{"formula": "AlGa2As3", "sg": "P3m1", "xc": "TPSS", "theoretical maximum gap around the Fermi energy [eV]": 0.627, "theoretical HOMO-LUMO gap [eV]": 0.627}
{"formula": "monoclinic AlGaO3", "xc": "PBE", "formation enthalpy [eV per atom]": -2.43}
{"formula": "Sn4Si4C5Ge3", "sg": "Pm", "xc": "r2SCAN+rVV10", "average DOS within approximately ±0.4 eV of the Fermi level [states/eV per atom]": 0.119}
{"formula": "TaTiSr2O6", "sg": "P4/mmm", "case": "Sn at the Ti position, 1 in 4", "xc": "revPBE", "average DOS within approximately ±0.4 eV of the Fermi level [states/eV per atom]": 0.218}
{"formula": "alpha-quartz germanium dioxide(0001) slab", "sg": "P3221", "case": "9.5 Å film", "xc": "PBEsol", "valence band maximum below the vacuum level [eV]": 8.24}
{"formula": "silicon", "sg": "I41/amd", "case": "neutral interstitial F atom, under -0.8% of biaxial strain in the (001) plane, 32-atom cell", "xc": "PBEsol", "largest displacement of a host atom [Å]": 0.579}
{"formula": "PbAgY(10-10) slab", "sg": "P-62m", "case": "13.1 Å film", "xc": "LDA", "theoretical energy band gap [eV]": 0.00}
{"formula": "Cd3S2Se", "sg": "Cm", "xc": "HSE06", "theoretical maximum gap around the Fermi energy [eV]": 1.956, "theoretical HOMO-LUMO gap [eV]": 1.956}
{"formula": "Ni4GeSi3", "sg": "Pm", "case": "Mn at the Ni position (site 3 of 4), 1 in 16", "xc": "r²SCAN", "average DOS within approximately ±0.4 eV of the Fermi level [states/eV per atom]": 0.285, "spin polarization around the Fermi energy [%]": -5.33, "net μ_spin per cell [μ_B]": 1.269, "largest local spin magnetic moment μ_spin [μ_B]": 1.411}
{"formula": "triiron silicide", "sg": "Fm-3m", "xc": "LDA", "spin polarization around the Fermi energy [%]": 25.73, "largest local spin magnetic moment μ_spin [μ_B]": 2.281, "expt.": "ordered moment = 1.2 μB (for Fe)"}
{"formula": "tetradymite-type Sb2SeTe2", "sg": "R-3m", "case": "2D form, 1 layer", "xc": "PBE+D3(BJ)", "conduction band minimum below the vacuum level [eV]": 4.19}
{"formula": "GaIn3Te4", "sg": "Pm", "case": "2D form, 1 layer", "xc": "PET-MAD-S 1.6+D3(BJ) (machine-learned potential)", "cleaving energy [J/m²]": 0.28}
{"formula": "copper thiochromite", "sg": "I41/amd", "case": "neutral antisite Cu on the Cr sublattice, 28-atom cell, from the pure elements", "xc": "vdW-DF-C09", "remark": "doubtful: it includes the strain energy of another functional's geometry", "energy of formation [eV]": 2.18}
{"formula": "hafnium silicon selenide(100) slab", "sg": "P4/nmm", "case": "7.1 Å film", "xc": "PBEsol", "valence band maximum below the vacuum level [eV]": 4.95}
{"formula": "Ir6YLuB3C", "sg": "P-6m2", "xc": "SCAN", "theoretical energy band gap [eV]": 0.00}
{"formula": "BiSb3Se3Te3", "case": "neutral antisite Se on the Sb sublattice (next to 1 Se and 5 Te) in a sheet, 20-atom cell", "xc": "PBEsol", "remark": "doubtful", "work function Φ [eV]": 5.39}
{"formula": "D023 zirconium trialuminide(100) slab", "sg": "I4/mmm", "case": "6.0 Å film", "xc": "PBEsol", "average DOS within approximately ±0.2 eV of the Fermi level [states/eV per atom]": 0.708}
{"formula": "Al4Sb3P", "sg": "P-43m", "case": "neutral Sb self-interstitial, 32-atom cell", "xc": "LAK", "largest local spin magnetic moment μ_spin [μ_B]": 0.201}
{"formula": "PbSnBi2", "sg": "P3m1", "case": "(11-20) surface, 10.1 Å film", "xc": "PBE", "theoretical energy band gap [eV]": 0.00}
{"formula": "Bi2Sb4Se3Te6", "sg": "C2/m", "case": "2D form, 1 layer", "xc": "PBE+D3(BJ)", "hole effective mass (harmonic mean over directions) [mₑ]": 0.468}
{"formula": "RhRu2(001) slab", "sg": "C2/c", "case": "10.6 Å film", "xc": "PBEsol", "work function Φ [eV]": 5.25}
{"formula": "Al4Se3S", "sg": "P3m1", "case": "neutral vacancy on the Al sublattice (site 3 of 4), 32-atom cell, from the pure elements", "xc": "PBE+D3(BJ)", "energy of formation [eV]": 2.47}
{"formula": "ZnCdMgO3", "sg": "Cm", "case": "neutral vacancy on the Cd sublattice (site 1 of 2), 36-atom cell, from the pure elements", "xc": "PBE+D3", "remark": "doubtful: it includes the strain energy of another functional's geometry", "energy of formation [eV]": 5.14}
{"formula": "Pt4PdNiGe3", "sg": "Pm", "xc": "PBE", "volume per atom [Å3/atom]": 15.4}